According to r2SCAN, for the best-conducting or the mean polarisation, Sc5SiSe5 (Cm, monoclinic) has a lowest plasmon excitation energy (polarization-averaged or polarized along the best-conducting direction) of 0.86 eV.
According to r²SCAN, stannite-type Cu2ZnSiTe4 has a lattice thermal conductivity along the a axis at 300 K from the Boltzmann transport equation with r2SCAN of 9.28 W/(m K), a lattice thermal cond. κ_latt ∥ b (T = 300 K, r2SCAN, Boltzmann eq.) of 9.28 W/(m K), a lattice thermal conductivity along the c axis at 300 K (BTE, r2SCAN) of 7.31 W/(m K), a r2SCAN BTE mean free path Λ50 at 50% thermal conductivity accumulation at 300 K of 145.5 nm, a direction-averaged phonon thermal conductivity of the isotopically pure crystal at 300 K from the Boltzmann transport equation with r2SCAN of 8.85 W/(m K) and a fractional four-phonon contribution to the inverse lifetime of heat-carrying phonons at 300 K from Boltzmann transport theory at the r2SCAN level of 15.2 %.
According to r²SCAN, ZrMoN2 (Pnma) has an E_form of -1.28 eV/atom.
According to r2SCAN+rVV10, Cu3SbSe3 (P212121, orthorhombic) has a max. AOFM for longitudinal acoustic waves of 515.78 10⁻¹⁵ s³/kg, a Brillouin figure (n⁷p²/ρv)_max of 13165.5 10⁻⁹ m² s/kg, a pressure dependence of the mean index of refraction d⟨n⟩/dP of 74.50 10⁻³ per GPa and a maximum stress-optic coefficient of 65.7 per TPa.
According to HSE06, CaHgO2 (R-3m, rhombohedral) has a m*_DOS,e (HSE06) of 2.46 mₑ, an n-type Fermi surface complexity factor Nv*K* from HSE06 of 6.8, a smallest principal electron effective mass (HSE06) of 0.50 mₑ, a HSE06 electron effective mass along the heaviest direction of 2.99 mₑ, a minimum vertical separation between the two lowest conduction bands near the CBM (HSE06) of 2.6 eV and an assured electron complexity factor (HSE06) of 6.8.
At the linear response in r2SCAN level, ordered Zr4.5Ti0.5In (P4/mmm, tetragonal) shows an electron-phonon coupling constant λ of 0.69.
According to Boltzmann equation in the hybrid HSE06, Gd2TiO5 (Pnma, orthorhombic) (temperature: 300) (remark: without scattering by spins) has an average κL at 300 K (HSE06, BTE) of 6.21 W/(m K), a min. principal κL (300 K, BTE, HSE06) of 4.86 W/(m K) and a κph anisotropy ratio (max/min, 300 K, HSE06-BTE) of 1.76.
According to HSE06, Y2O2(O2) (C2/m, monoclinic) has a calculated smallest direct band-gap energy Eg,dir of 5.87 eV, a calculated electronic band gap Eg with SOC included of 5.66 eV, a mass density of 5.22 g/cm³ and an energy above the convex hull of competing phases of 27 meV/atom.
At the r2SCAN+rVV10 level, MgGa2SnN4 (I-42m, tetragonal) shows a lattice contribution to the thermal conductivity at 300 K, maximized over direction (Boltzmann equation, r2SCAN functional) of 70.07 W/(m K).
At the r2SCAN, with independent particles level, Sr6Sn2ON (Fm-3m, cubic) shows a film extinction coefficient at 248 nm of 1.76 and a thin-film refractive index (n) at λ = 248 nm of 1.37.
At the HSE06 level, tri-alpha-PbO2-type zinc tantalate shows an E_form of -2.65 eV/atom.
At the r2SCAN+rVV10 level, PbLa2Se4 (I-42d, tetragonal) shows a modulus of rigidity of 29 GPa and an E of 76 GPa.
At the r²SCAN level, Pd3Pb2P (Cmc21, orthorhombic) shows a mass density of 10.89 g/cm³, an energy above the convex hull of competing phases of -8 meV/atom, a cohesive energy of 3.93 eV/atom and a D(EF) of 0.30 per eV per atom.
At the r²SCAN level, MoNi3 (Pmmn) shows a V/N of 11.5 Å³ per atom. Experimentally, it has a volume of 11.90 Å³/atom (diffraction).
At the r2SCAN+U level, Mn2Cr3O12 (P21/c, monoclinic) shows a modulus of rigidity of 27 GPa and an E of 62 GPa.
According to r²SCAN, the NbVGeC(0001) surface (P63mc, hexagonal) has a specific surface energy of 2.36 J/m2.
At the r²SCAN level, Er3Fe5O12 (Ia-3d, cubic) (remark: 4f moments left out) shows a magnetization M of 0.25 μ_B/atom. Experimentally, it has a saturation moment per atom of 0.51 μB (garnet, 0 K).
At the r2SCAN+rVV10 level, NaZnSb2 (Pmmn, orthorhombic) shows an E_form of -0.23 eV/atom.
According to r²SCAN, Sr3TiO5 (I4/mcm, tetragonal) has a calculated Kane energy EP of the lowest direct interband transition of 0.00 eV.
At the r²SCAN level, the Ag2InAlO4(10-10) surface (P-3m1, trigonal) shows an ionization potential of 5.51 eV.
According to r²SCAN, SrPdCu (Pnma, orthorhombic) has a mass density of 6.74 g/cm³, an energy above the convex hull of competing phases of 66 meV/atom, a cohesive energy of 3.60 eV/atom and a D(EF) of 0.35 per eV per atom.
According to r2SCAN+rVV10, Ag2PbCdTe3S (Cm) has a bulk modulus B of 43 GPa.
At the PBEsol level, TiMoTc2 (Fm-3m, cubic) shows an intrinsic (phonon-limited) resistivity along the easy transport direction at 300 K of 10.53 uOhm cm, a ratio of the largest to the smallest principal resistivity of 1.00, a Ziman resistivity ρe-ph at T = 77 K of 1.05 uOhm cm, a phonon-limited (1/ρ)(dρ/dT) at T = 300 K of 0.388 % per K, a Drude transport lifetime τtr at T = 300 K of 23.9 fs and a plasma frequency (PBEsol) of 4.41 eV.
At the HSEsol level, CdBe4Te5 (I-4, tetragonal) shows a calculated band gap of 2.72 eV.